Calculated properties

r2SCAN meta-GGA predicts that a substitutional hafnium impurity at the tin site in cubic perovskite BaO$_{3}$Sn (on 1 of 8 sublattice sites) has a theoretical maximum gap around the Fermi energy of 2.314 eV and a theoretical HOMO-LUMO energy gap ΔE$_{HL}$ of 2.314 eV. Experiment gives undoped BaO3Sn (cubic perovskite, Pm-3m) a band gap of 2.99 eV (single crystal, 297 K, indirect, optical transmission).
DD-r²SCANH predicts that a substitutional bismuth impurity at the antimony site in Cu$_{3}$Sb$_{4}$Y$_{3}$ (space group No. 220) (on 1 of 16 sublattice sites) has a theoretical maximum gap around the Fermi energy of 0.618 eV and a theoretical HOMO-LUMO energy gap ΔE$_{HL}$ of 0.618 eV.
r²SCAN+D3(BJ) predicts that Br substituting for Te (site 4 of 4) in In5Ga3Te4Se4 (space group Pm) (1 in 8) (remark: doubtful: the moment doesn't fit the electron count, so bands are partly filled on this k-mesh) has a theoretical maximum gap around the Fermi energy of 0.388 eV and a theoretical HOMO-LUMO energy gap ΔE$_{HL}$ of 0.000 eV.
HSE06 hybrid DFT predicts that a substitutional zirconium impurity at the indium site in chalcopyrite AgInS$_{2}$ (with 12.5% zirconium) (remark: doubtful: the moment doesn't fit the electron count, so bands are partly filled on this k-mesh) has a theoretical maximum gap around the Fermi energy of 1.653 eV, a theoretical HOMO-LUMO energy gap ΔE$_{HL}$ of 0.000 eV, a net μ$_{spin}$ per cell of 0.750 Bohr magnetons and a largest local magnetic moment (spin contribution) of 0.369 Bohr magnetons. As measured, undoped AgInS2 (chalcopyrite, I-42d) has a band gap of 1.9 eV.
HSE06 hybrid DFT predicts that a neutral S interstitial in HgIn2S4 (space group I41/amd) (28-atom cell) has a theoretical maximum gap around the Fermi energy of 0.402 eV, a theoretical HOMO-LUMO energy gap ΔE$_{HL}$ of 0.402 eV, a net μ$_{spin}$ per cell of 0.000 Bohr magnetons and a largest local magnetic moment (spin contribution) of 0.000 Bohr magnetons. Experimentally, undoped HgIn2S4 (spinel, Fd-3m) has a band gap of 2.0 eV (300 K, direct, optical).
HSE06 hybrid DFT predicts that a substitutional sulfur impurity at the nitrogen site (site 1 of 4) in HfN$_{4}$O$_{6}$Ti$_{5}$ (space group No. 8) (on 1 of 12 sublattice sites) has a theoretical maximum gap around the Fermi energy of 2.574 eV and a theoretical HOMO-LUMO energy gap ΔE$_{HL}$ of 0.000 eV.
r²SCAN+D3(BJ)-ATM predicts that a substitutional gallium impurity at the tantalum site in ferroelectric LiO$_{3}$Ta (space group No. 161) (with 25% gallium) has a theoretical maximum gap around the Fermi energy of 3.707 eV and a theoretical HOMO-LUMO energy gap ΔE$_{HL}$ of 0.174 eV. As measured, undoped LiO3Ta (R3c) has a band gap of 4.8 eV.
DD-r²SCANH gives a substitutional iodine impurity at the chlorine site in Ac$_{2}$ClNO (space group No. 156) (on 1 of 9 sublattice sites) a theoretical maximum gap around the Fermi energy of 3.462 eV and a theoretical HOMO-LUMO energy gap ΔE$_{HL}$ of 3.462 eV.
HSE06 hybrid DFT predicts that a neutral C-on-Si antisite (site 3 of 7) in Si13C (space group Imm2) (28-atom cell) has a theoretical maximum gap around the Fermi energy of 0.585 eV and a theoretical HOMO-LUMO energy gap ΔE$_{HL}$ of 0.585 eV.
HISS predicts that F$_{6}$FrRh (space group No. 148) (remark: doubtful) has a theoretical maximum gap around the Fermi energy of 2.945 eV.
r2SCAN meta-GGA predicts that a substitutional sulfur impurity at the selenium site (site 2 of 2) in AlGaMgSe$_{2}$Te$_{2}$ (space group No. 1) (with 10% sulfur) has a theoretical maximum gap around the Fermi energy of 2.198 eV and a theoretical HOMO-LUMO energy gap ΔE$_{HL}$ of 2.198 eV.
HSE06 hybrid DFT gives a neutral indium self-interstitial in In$_{2}$NiO$_{6}$Sn (space group No. 146) (40-atom supercell) (remark: doubtful: the moment doesn't fit the electron count, so bands are partly filled on this k-mesh) a theoretical maximum gap around the Fermi energy of 0.555 eV, a theoretical HOMO-LUMO energy gap ΔE$_{HL}$ of 0.000 eV, a net μ$_{spin}$ per cell of 6.75 Bohr magnetons and a largest local magnetic moment (spin contribution) of 1.717 Bohr magnetons.
HSE06 hybrid DFT predicts that Ge substituting for As (site 2 of 2) in Ga5P3As2 (space group Cm) (1 in 6) has a theoretical maximum gap around the Fermi energy of 1.729 eV and a theoretical HOMO-LUMO energy gap ΔE$_{HL}$ of 0.000 eV. As measured, undoped GaAs0.4P0.6 (alloy, F-43m) has a band gap of 2.1 eV (300 K).
LAK predicts that BaCu$_{2}$O$_{4}$ (space group No. 88) has a theoretical maximum gap around the Fermi energy of 1.088 eV and a theoretical HOMO-LUMO energy gap ΔE$_{HL}$ of 1.088 eV.
HSE06+D3(BJ) predicts that Rh substituting for Si in CdI2-type SiS2 (space group P-3m1) (1 in 9) has a theoretical maximum gap around the Fermi energy of 1.925 eV and a theoretical HOMO-LUMO energy gap ΔE$_{HL}$ of 0.000 eV.
DD-RSH-CAM gives davemaoite (CaO$_{3}$Si) (space group No. 221) a theoretical maximum gap around the Fermi energy of 7.760 eV and a theoretical HOMO-LUMO energy gap ΔE$_{HL}$ of 7.760 eV.